DFT results

Ta₃NbPt₅ (Imm2, #44)
functional: r²SCAN
atomic volume: 16.3 Å^3/atom

La₆GaSn₂, (101̄0) slab, ~7 Å thick, indexed on the ordered crystal's axes, outermost La replaced by Sc
functional: PBEsol
average nearest-neighbor distance ⟨dNN⟩: 3.020 angstrom
distance between the outermost atomic planes: 4.395 angstrom
distance from a substituent to the closest unsubstituted atom of the slab: 2.964 angstrom

In7N2P3As2 (P1)
functional: rev-vdW-DF2
calculated gap between the highest occupied and lowest unoccupied levels: 0.000 eV

thortveitite (scandium disilicate), palladium-for-scandium substitution, with 25% palladium
functional: HSE06
calculated largest spacing between adjacent energy levels near the Fermi level: 2.399 eV
calculated gap between the highest occupied and lowest unoccupied levels: 1.983 eV
cell spin magnetic moment: 1 Bohr magnetons
maximum site-projected spin moment: 0.657 Bohr magnetons

CoNi₂Cu (R3̄m, #166)
functional: EAM (force field)
lowest zone-centre optic mode frequency (negative when imaginary): 94.12 1/cm

Pt₈Ni(0 0 1) (I4/mmm, #139), t_film = 5.8 Å
functional: r²SCAN
work function φ: 5.60 eV

Ca2ZnGa4Al3 (C222)
functional: SG4
electronic DOS in a window of about ±0.4 eV centered on the Fermi energy: 0.238 states/eV per atom

PtPdCu₂, (110) slab, around 8 angstroms thick, outermost copper swapped out for gold
functional: LDA
remark: doubtful
electronic DOS in a window of about ±0.2 eV centered on the Fermi energy: 0.989 states/eV per atom

MnCoZn₂ (Pmmm, #47)
functional: PBEsol
atomic volume: 12.2 Å^3/atom

GaAl₄P₂As₃(1 0 0) (I4̄m2, #119), t_film = 7.9 Å
functional: r²SCAN+rVV10
remark: doubtful: it includes the strain energy of another functional's geometry
surface energy σ: 1.01 J/m^2

stannite-type silver zinc tin sulfide
functional: r²SCAN
bulk modulus: 62 GPa

FrCdP (P4/nmm), (100) surface, 9.0 Å film
functional: PBEsol
surface energy σ: 0.41 J/m^2

ordered Rb₀.₅Li₀.₅Br (P4/nmm, #129)
functional: r²SCAN
atomic volume: 30.9 Å^3/atom
experiment: Rb0.5Li0.5Br (Cmcm): volume 31.56 Å³/atom (diffraction)

CeSi₂ (cerium disilicide) (I4₁/amd, #141), (1 1 0) surface plane, t_film = 7.1 Å
functional: HSE06
remark: doubtful: it includes the strain energy of another functional's geometry
surface energy σ: 0.96 J/m^2

TaNbMoP₃ (P3m1, #156), hafnium-for-tantalum substitution, substituted fraction x = 1/4
functional: r²SCAN
unit cell dimension a: 3.304 angstrom
lattice parameter c: 9.856 angstrom
⟨dNN⟩ (dopant site, 6-fold coordination): 2.576 angstrom
relative change in volume per atom: 0.978 %

CaYNi₂As₂ (P3̄m1, #164)
functional: EV93
electronic DOS in a window of about ±0.4 eV centered on the Fermi energy: 0.538 states/eV per atom